Crystal & Symmetry & System & measured & Functional & Remark & Calculated band gap [eV] \\
\hline
GeTe₂ & P4₂/mnm, No. 136 & - & GeTe2 (amorphous): optical gap = 0.85 eV (film, as-deposited by vacuum evaporation, Tauc plot) & PBEsol & - & 0.00 \\
cubic La2O3 & Ia-3 & +1.6% biaxial strain in the (111) plane & La2O3 (C-form, Ia-3): optical gap = 5.6 eV (film, onset of strong absorption, UV absorption edge) & r2SCAN+D3(BJ) & - & 3.88 \\
MgGe₂TiTe₅ & P3m1, No. 156 & sheared by +1.5% between the [11̄00] and [0001] axes & - & rev-vdW-DF2 & - & 0.00 \\
Ga₄Se₃S & P3m1, No. 156 & - & - & optB86b-vdW & - & 0.83 \\
La₄N₂O₃ & P6̄m2, No. 187 & - & - & PBE & doubtful: the gap is so narrow that the bands may be crossed or inverted & 0.08 \\
luzonite-type InGa₃As₄ & - & - & In0.25Ga0.75As (alloy, F-43m): band gap = 1.18 eV (film, strained on GaAs, optical measurement) & HSE06 & - & 0.76 \\
InGaAlAs₃ & Cm, No. 8 & uniaxial strain ∥ [001]: -1% & - & PBEsol & - & 0.56 \\
SrMg2N2 & P4mm & - & - & WC & - & 1.15 \\
VTi₃Si₃Ge & Pm, No. 6 & in the ZrTi₃Si₃Ge lattice & - & optB86b-vdW & - & 0.00 \\
Zn₂PI & P3m1, No. 156 & - & - & PBE0 & - & 2.28 \\
Ga₄Al₂P₃As₃ & P3m1, No. 156 & uniaxial strain ∥ [112̄0]: -1% & - & HSE06@PBE & - & 1.58 \\
ThCr2Si2-type BaRu₂As₂ & I4/mmm, No. 139 & - & band gap = 0 eV (metallic, no gap) & r2SCAN & - & 0.00 \\
InAl₅N₃As₃ & P3m1, No. 156 & P = 8 GPa & - & PBE+D3(BJ) & - & 0.00 \\
Mg₄ZrN₄ & P4̄3m, No. 215 & +1.5% equibiaxial strain in (001) & - & PBE0@PBE & - & 4.06 \\
SnSiO₄ & Pmn2₁, No. 31 & +1.5% equibiaxial strain in (100) & - & GW (G0W0@PBE) & - & 3.71 \\
Li₄NaF₅ & I4/mmm, No. 139 & sheared by +2.25% between the [001] and [100] axes & - & HSE06+D3(BJ) & - & 10.23 \\
Cu₃GeO₄ & Cm, No. 8 & P = 6 GPa & - & rev-vdW-DF2 & - & 0.00 \\
Ag₂HBr & P4/nmm, No. 129 & - & - & PBE+D3 & - & 1.18 \\
BaSnHf₂O₆ & Pmm2, No. 25 & +1.6% equibiaxial strain in (001) & - & r2SCAN & - & 3.45 \\
trigonal Te & - & - & band gap = 0.33 eV (hexagonal) & GW (G0W0@PBEsol) & - & 0.44 \\
YCuOS & Pmm2, No. 25 & +1.6% equibiaxial strain in (001) & - & r2SCAN & - & 0.22 \\
8H-ZnS & - & -1% equibiaxial strain in (0001) & unstrained ZnS (8H, P63mc): band gap = 3.83 eV & HSE06@PBE & - & 3.21 \\
Hf₂SnS₃Se₃ & - & ultrathin sheet & - & PBEsol & - & 0.52 \\
YSc₃InN₅ & Cm, No. 8 & uniaxial strain ∥ [010]: +1.2% & - & LDA & - & 0.60 \\